DFT results

Q: What does HSE06@PBE give for a (11-20)-oriented surface of GaAlN2 (P3m1, no. 156) (4.8 Å film)?
A: The electron affinity (EA) is 3.60 eV.

Q: What does GGA-PBEsol give for a (0001)-oriented surface of A-type La2O3 (12.1 Å film)?
A: The electron affinity (EA) is 1.54 eV.
Measurements on La2O3 (P-3m1) find an electron affinity of 1.9 eV.

Q: What does r²SCAN give for the (110) surface of zinc-blende GaP (F-43m) (5.8 Å film)?
A: The electron affinity (EA) is 5.03 eV.
Experiment gives it an electron affinity of 3.74 eV ((110) face, photoemission ionisation energy less the band gap).

Task: estimate the revPBE+D3(BJ) result for the (11-20) surface of In2GaSbAs2 (P3m1) (4.4 Å film).
Answer: electron affinity (EA) 3.58 eV

Q: What does HSE06@PBE give for a (100)-oriented surface of SiGe5 (I-4m2, no. 119) (8.0 Å film, hydrogen-capped)?
A: The electron affinity (EA) is 2.96 eV.

Task: estimate the HSE06@PBE result for a (10-10)-oriented surface of beta-KBiS2 (7.2 Å film).
Answer: electron affinity (EA) 4.05 eV

Task: estimate the optB88-vdW result for a (001)-oriented surface of rock-salt ScN (Fm-3m, no. 225) (9.0 Å film).
Answer: electron affinity (EA) 3.70 eV

Q: What does HSE06@PBE give for a sheet of Mg4I3Br5?
A: The electron affinity (EA) is 1.90 eV.

Q: What does HSE06 give for a (10-10)-oriented surface of hexagonal-diamond Ge (P63/mmc, no. 194) (6.9 Å film, hydrogen-capped)?
A: The electron affinity (EA) is 3.24 eV.

Q: What does HSE06@PBE give for a (100) film of TaPO5 (about 10 Å thick (on the ordered crystal's own axes), with S for the outermost O)?
A: The electron affinity (EA) is 4.15 eV.

Task: estimate the HSE06@PBE result for a (010)-oriented surface of SnGe2Te3 (Cm, no. 8) (4.3 Å film).
Answer: electron affinity (EA) 3.90 eV

Q: What does GGA-PBE give for the (11-20) surface of Ga3AlAs4 (P3m1) (10.1 Å film)?
A: The electron affinity (EA) is 3.93 eV.

Task: estimate the GGA-PBEsol result for a (100)-oriented surface of stannite Cu2CdGeSe4 (5.7 Å film).
Answer: electron affinity (EA) 4.46 eV

Task: estimate the LDA result for a (11-20)-oriented surface of InGaAsSb (R3m, no. 160) (8.5 Å film).
Answer: electron affinity (EA) 4.19 eV

Task: estimate the GGA-PBE result for a (10-10)-oriented surface of wurtzite InN (P63mc, no. 186) (9.2 Å film).
Answer: electron affinity (EA) 4.83 eV
When InN (P63mc) is measured, the electron affinity is 5.8 eV (approximate value).

Task: estimate the r2SCAN+rVV10 result for a sheet of 2H-WSSe (3 layers) (remark: doubtful).
Answer: electron affinity (EA) 3.47 eV